First-principles data

formula, space group, case, functional, remark, result, experiment
rhombohedral Al1 B1 N2, #160, at p = 4.5 GPa, PET-OMat-S (machine-learned potential), -, "average κL at 300 K 32.80 W/(m·K); κL (⊥ c, 300 K) 27.55 W/(m·K); lattice thermal conductivity κL along c at 300 K 43.30 W/(m·K); directionally averaged lattice thermal conductivity at 300 K without isotope scattering 33.17 W/(m·K)", -
orthorhombic Cr1 Mg1 O4, #63, -, PET-OMAD-S (machine-learned potential), -, average κL at 300 K 8.007 W/(m·K); directionally averaged lattice thermal conductivity at 300 K without isotope scattering 8.071 W/(m·K), -
tetragonal ZrO2, -, -, PET-MAD-S 1.6+D3(BJ) (machine-learned potential), -, "average κL at 300 K 5.785 W/(m·K); κL (⊥ c, 300 K) 6.596 W/(m·K); lattice thermal conductivity κL along c at 300 K 4.162 W/(m·K); directionally averaged lattice thermal conductivity at 300 K without isotope scattering 5.809 W/(m·K)", "thermal conductivity 2.5 W/(m K) (tetragonal, ceramic, 293 K, Y2O3-stabilised (Y-TZP)), thermal conductivity 2.3 W/(m K) (TZP ceramic), thermal conductivity 3 W/(m K) (tetragonal (Y-TZP), ceramic, yttria-stabilised)"
rhombohedral Mg1 Te1, #160, "biaxial ε∥ = +0.5%, (0001) plane", PET-OMat-S (machine-learned potential), -, "average κL at 300 K 11.00 W/(m·K); κL (⊥ c, 300 K) 11.10 W/(m·K); lattice thermal conductivity κL along c at 300 K 10.80 W/(m·K); directionally averaged lattice thermal conductivity at 300 K without isotope scattering 11.42 W/(m·K)", -
MgCdS2, R3m, at 1.5 GPa, PET-MAD-S 1.6+D3(BJ) (machine-learned potential), -, "average κL at 300 K 11.11 W/(m·K); κL (⊥ c, 300 K) 12.52 W/(m·K); lattice thermal conductivity κL along c at 300 K 8.295 W/(m·K); directionally averaged lattice thermal conductivity at 300 K without isotope scattering 11.48 W/(m·K)", -
tetragonal ordered GaAs0.4Sb0.6, #119, -, PET-OMAD-S (machine-learned potential), -, "average κL at 300 K 14.65 W/(m·K); κL (⊥ c, 300 K) 16.48 W/(m·K); directionally averaged lattice thermal conductivity at 300 K without isotope scattering 14.86 W/(m·K)", -
cubic Mg3 N1 Sb1, #221, at p = 6 GPa, PET-OMat-S (machine-learned potential), -, average κL at 300 K 9.552 W/(m·K); directionally averaged lattice thermal conductivity at 300 K without isotope scattering 9.876 W/(m·K), -
trigonal Al1 N3 Sc1 Y1, #156, -2% [0001] uniaxial strain, PET-OMat-S (machine-learned potential), -, "average κL at 300 K 7.434 W/(m·K); κL (⊥ c, 300 K) 7.250 W/(m·K); lattice thermal conductivity κL along c at 300 K 7.803 W/(m·K); directionally averaged lattice thermal conductivity at 300 K without isotope scattering 7.435 W/(m·K)", -
orthorhombic Al1 In2 P3, #20, -, PET-OMat-S (machine-learned potential), -, average κL at 300 K 23.90 W/(m·K); directionally averaged lattice thermal conductivity at 300 K without isotope scattering 23.95 W/(m·K), -
cubic ordered In0.25Al0.75Sb, #215, at p = 1 GPa, PET-OMat-S (machine-learned potential), -, average κL at 300 K 15.30 W/(m·K); directionally averaged lattice thermal conductivity at 300 K without isotope scattering 15.43 W/(m·K), -
trigonal ordered Ge0.75Si0.25, #164, -, PET-OMat-S (machine-learned potential), -, "average κL at 300 K 34.53 W/(m·K); κL (⊥ c, 300 K) 38.86 W/(m·K); lattice thermal conductivity κL along c at 300 K 25.87 W/(m·K); directionally averaged lattice thermal conductivity at 300 K without isotope scattering 38.26 W/(m·K)", -
Mg3ZnO4, Pmm2, -1.5% biaxial strain in the (001) plane, DFT-r2SCAN, -, average κL at 300 K 31.93 W/(m·K); directionally averaged lattice thermal conductivity at 300 K without isotope scattering 33.13 W/(m·K), -
rhombohedral S3 Sc2, #167, -, PET-OMAD-S (machine-learned potential), -, "average κL at 300 K 5.611 W/(m·K); κL (⊥ c, 300 K) 4.888 W/(m·K); lattice thermal conductivity κL along c at 300 K 7.057 W/(m·K); directionally averaged lattice thermal conductivity at 300 K without isotope scattering 5.628 W/(m·K)", -
Ru4GeSi3, R3, at 8 GPa, PET-OMat-S (machine-learned potential), -, "average κL at 300 K 7.193 W/(m·K); κL (⊥ c, 300 K) 7.000 W/(m·K); lattice thermal conductivity κL along c at 300 K 7.579 W/(m·K); directionally averaged lattice thermal conductivity at 300 K without isotope scattering 7.320 W/(m·K)", -
tetragonal ordered ZnSe0.125Te0.875, #115, -, DFT-PBEsol, doubtful, "average κL at 300 K 12.48 W/(m·K); κL (⊥ c, 300 K) 12.43 W/(m·K); lattice thermal conductivity κL along c at 300 K 12.56 W/(m·K); directionally averaged lattice thermal conductivity at 300 K without isotope scattering 12.82 W/(m·K)", -
cubic Li1 Pb1 Rh1 Zr1, #216, -, DFT-r2SCAN, -, average κL at 300 K 7.892 W/(m·K); directionally averaged lattice thermal conductivity at 300 K without isotope scattering 8.063 W/(m·K), -
zinc-blende GaSb, F-43m, -, DFT-PBEsol, -, average κL at 300 K 31.86 W/(m·K); directionally averaged lattice thermal conductivity at 300 K without isotope scattering 32.71 W/(m·K), "thermal conductivity 33 W/(m K) (zincblende, 298 K)"
GaAl3PAs3, Amm2, +1.5% biaxial strain in the (001) plane, PET-OMat-S (machine-learned potential), -, average κL at 300 K 35.63 W/(m·K); directionally averaged lattice thermal conductivity at 300 K without isotope scattering 36.12 W/(m·K), -
InGaAl2P4, P3m1, -, PET-MAD-S 1.6 (machine-learned potential), -, "average κL at 300 K 37.08 W/(m·K); κL (⊥ c, 300 K) 44.38 W/(m·K); lattice thermal conductivity κL along c at 300 K 22.48 W/(m·K); directionally averaged lattice thermal conductivity at 300 K without isotope scattering 37.60 W/(m·K)", -
Ga4PAs3, Amm2, -, PET-OMat-S (machine-learned potential), -, average κL at 300 K 26.12 W/(m·K); directionally averaged lattice thermal conductivity at 300 K without isotope scattering 26.55 W/(m·K), -
tetragonal Be1 O1, #136, "biaxial ε∥ = +1.2%, (100) plane", PET-OMat-S+D3(BJ) (machine-learned potential), -, "average κL at 300 K 197.0 W/(m·K); κL (⊥ c, 300 K) 155.5 W/(m·K); lattice thermal conductivity κL along c at 300 K 280.0 W/(m·K); directionally averaged lattice thermal conductivity at 300 K without isotope scattering 198.8 W/(m·K)", "unstrained Be1 O1 (P63mc): thermal conductivity 250 W/(m K) (substrate); unstrained Be1 O1 (bromellite, P63mc): thermal conductivity 370 W/(m K) (in the basal plane); unstrained Be1 O1 (wurtzite, P63mc): thermal conductivity 260 W/(m K)"
trigonal ordered Cs0.5Rb0.5ZnSb, #164, -, DFT-r2SCAN, -, "average κL at 300 K 2.201 W/(m·K); κL (⊥ c, 300 K) 2.890 W/(m·K); lattice thermal conductivity κL along c at 300 K 0.822 W/(m·K); directionally averaged lattice thermal conductivity at 300 K without isotope scattering 2.242 W/(m·K)", -
zircon-type TiSiO4, -, -, PET-MAD-S 1.6+D3(BJ) (machine-learned potential), -, "average κL at 300 K 11.49 W/(m·K); κL (⊥ c, 300 K) 11.35 W/(m·K); lattice thermal conductivity κL along c at 300 K 11.76 W/(m·K); directionally averaged lattice thermal conductivity at 300 K without isotope scattering 11.57 W/(m·K)", -
cubic Mg1 O1, #225, -, DFT-PBEsol, -, average κL at 300 K 56.27 W/(m·K); directionally averaged lattice thermal conductivity at 300 K without isotope scattering 64.31 W/(m·K), thermal conductivity 60 W/(m K) (295 K)
rhombohedral ordered Mg0.5Cd0.5S0.5Se0.5, #160, "biaxial ε∥ = -2.25%, (0001) plane", PET-OMAD-S (machine-learned potential), -, "average κL at 300 K 6.815 W/(m·K); κL (⊥ c, 300 K) 7.252 W/(m·K); lattice thermal conductivity κL along c at 300 K 5.940 W/(m·K); directionally averaged lattice thermal conductivity at 300 K without isotope scattering 6.979 W/(m·K)", -
Mg4ZnO5, Immm, at 6 GPa, PET-OMAD-S (machine-learned potential), -, average κL at 300 K 20.68 W/(m·K); directionally averaged lattice thermal conductivity at 300 K without isotope scattering 21.77 W/(m·K), -
tetragonal Bi2 O2 Se1, #139, "biaxial ε∥ = +1.5%, (110) plane", DFT-PBEsol, doubtful, "average κL at 300 K 1.871 W/(m·K); κL (⊥ c, 300 K) 2.346 W/(m·K); lattice thermal conductivity κL along c at 300 K 0.920 W/(m·K); directionally averaged lattice thermal conductivity at 300 K without isotope scattering 1.877 W/(m·K)", "unstrained Bi2 O2 Se1 (I4/mmm): thermal conductivity 1 W/(m K) (polycrystal, 295 K, measured total); unstrained Bi2 O2 Se1 (I4/mmm): thermal conductivity 1.74 W/(m K) (single crystal, in the basal plane, 300 K, frequency-domain thermoreflectance), thermal conductivity 0.92 W/(m K) (single crystal, along c, 300 K, frequency-domain thermoreflectance)"
rhombohedral ordered AlP0.25As0.5Sb0.25, #160, at p = 3 GPa, PET-OMAD-S (machine-learned potential), -, "average κL at 300 K 18.35 W/(m·K); κL (⊥ c, 300 K) 22.36 W/(m·K); directionally averaged lattice thermal conductivity at 300 K without isotope scattering 18.45 W/(m·K)", -
trigonal ordered MgSe0.5Te0.5, #156, shear strain of +2.25% between the [0001] and [1-100] directions, PET-MAD-S 1.6 (machine-learned potential), -, "average κL at 300 K 10.98 W/(m·K); κL (⊥ c, 300 K) 11.59 W/(m·K); lattice thermal conductivity κL along c at 300 K 9.763 W/(m·K); directionally averaged lattice thermal conductivity at 300 K without isotope scattering 11.62 W/(m·K)", -
zinc-blende ZnO, -, -, PET-OMat-S (machine-learned potential), -, average κL at 300 K 54.44 W/(m·K); directionally averaged lattice thermal conductivity at 300 K without isotope scattering 60.06 W/(m·K), ZnO (P63mc): thermal conductivity 0.6 W/(cm K)
tetragonal ordered CdSe0.5S0.5, #115, superlattice with 3/3 periodicity, DFT-PBEsol, "doubtful: the k-mesh, or the interpolation on it, may be too coarse", average κL at 300 K 6.932 W/(m·K); lattice thermal conductivity κL along c at 300 K 6.146 W/(m·K); directionally averaged lattice thermal conductivity at 300 K without isotope scattering 7.101 W/(m·K), -
MgHg4Te5, I-4m2, -, PET-MAD-S 1.6 (machine-learned potential), -, "average κL at 300 K 1.117 W/(m·K); κL (⊥ c, 300 K) 1.225 W/(m·K); directionally averaged lattice thermal conductivity at 300 K without isotope scattering 1.124 W/(m·K)", -